DFT results

Crystal	Symmetry	System	Functional	Result	lab value
B4 zinc monoxide	-	(101̄0) surface plane, 14.2 Å thin film	PBE+D3	ionization potential 5.8 eV	ionisation energy 7.82 eV ((10-10) face)
Au3In	Pmmn	(100) surface, 7.0 Å film	LDA	WF 5.1 eV	-